## Ge5Si3 (Cm), biaxially strained by +2% in the (001) plane
GGA-PBEsol results
E_strained − E_unstrained: 8.359 meV per atom
⟨σ_∥⟩ (tension positive): 2.989 GPa

## sodium aluminum phosphide Na3AlP2 (C2/c)
r²SCAN results
volume per atom: 22.2 Å^3/atom
experiment: Na3AlP2 (Ibam): volume = 22.63 Å³/atom (diffraction)

## zirconium aluminum nitride Zr4AlN3 (P63/mmc)
PET-OMat-S (machine-learned potential) results
elastic tensor component C44: 116.3 GPa

## HfN (P-6m2)
GGA-PBEsol results
D(E) averaged from about 0.2 eV below to about 0.2 eV above E_F: 0.779 states/eV per atom
mean Fermi speed: 3.400 10⁵ m/s

## Bi2Se2Te, atomically thin sheet, under an in-plane biaxial strain of -1.6%
LDA results
mean NN distance: 2.898 Å
thickness between the outermost atoms: 7.345 Å
shortest Se nearest-neighbour distance: 2.827 Å
distance from Se to its farthest first-shell neighbor: 2.827 Å

## wurtzite cadmium(II) sulfide (P63mc), under biaxial strain of -2.4% in the (0001) plane, other dimensions fixed
GGA-PBE results
remark: without LO-TO splitting
highest Γ-point phonon frequency: 301 cm⁻¹
experiment: CdS (F-43m): highest zone-centre phonon = 246 cm⁻¹ (film, 4.1 nm, 100 K, in situ resonant Raman)

## AgMnGeO4 (P6222)
r²SCAN results
magnetization M: 0.19 μ_B/atom

## Mn3Li3SbO8 (C2/m), biaxially strained by +2.4% in the (001) plane
GGA-PBEsol results
volume per atom: 10.8 Å^3/atom

## cristobalite-type germanium oxide (P41212)
GW (G0W0@PBE) results
calculated E_g (direct): 5.831 eV
experiment: GeO2 (rutile, P42/mnm): optical gap = 5.35 eV (direct-allowed transition)

## hafnium titanium vanadium oxide HfTi2VO8 (Cmmm), biaxially strained by +1.6% in the (010) plane
PET-OMat-S (machine-learned potential) results
E_strained − E_unstrained: 9.588 meV per atom
⟨σ_∥⟩ (tension positive): 8.329 GPa

## L10 HgPt
GGA-PBE results
D(E) averaged from about 0.2 eV below to about 0.2 eV above E_F: 0.281 states/eV per atom

## 2H-carborundum (P63mc)
WC results
hole conductivity effective mass (directional harmonic mean): 0.722 mₑ
experiment: SiC (phase not stated): hole mass = 1 m_e (mean value)